Simulation summary

Within rVV10, Ni5SbTe2 (I4/mmm) is found to have a lowest optical-branch frequency at the BZ center (negative for an imaginary mode) of 62.52 cm^-1.
CTa$_{2}$V (P6$_{3}$/mmc, no. 194) (in the unit cell of Ta$_{2}$AlC) was studied in r²SCAN, where its D(E) averaged from about 0.2 eV below to about 0.2 eV above E$_{F}$ equals 0.528 states/eV per atom, its spin polarization ratio near the Fermi energy equals 29.40 % and its largest on-site spin moment equals 1.863 μ_B.
ordered CaS$_{0.8}$Se$_{0.2}$ (I4/mmm, no. 139) was studied in LDA, where its atomic volume equals 22.1 A^3/atom.
orthorhombic tin(II) sulfide (Pnma, no. 62) was studied in GW (G0W0@HSE06) (remark: doubtful: the result may owe much to the strain of another method's geometry), where its theoretical direct band gap equals 1.799 eV. When it is measured, the smallest direct gap is 1.28 eV (orthorhombic puckered-layer (Pmcn), 300 K, polarized reflection/transmission).
CoNbPd (Imm2, no. 44) was studied in r²SCAN+rVV10, where its D(E) averaged from about 0.2 eV below to about 0.2 eV above E$_{F}$ equals 0.621 states/eV per atom and its average Fermi velocity equals 3.093 10⁵ m/s.
Within PBEsol+DMFT, CdMn$_{2}$V (Cmmm, no. 65) is found to have a theoretical electronic band gap of 0.00 eV.
KAuS2 (Pmmm) was studied in PET-OMat-S (machine-learned potential), where its B$_{0}$ equals 26 GPa.
IrTa$_{2}$W$_{2}$ (I4/mmm, no. 139) was studied in optB88-vdW, where its ΔE$_{f}$ equals -0.23 eV atom⁻¹.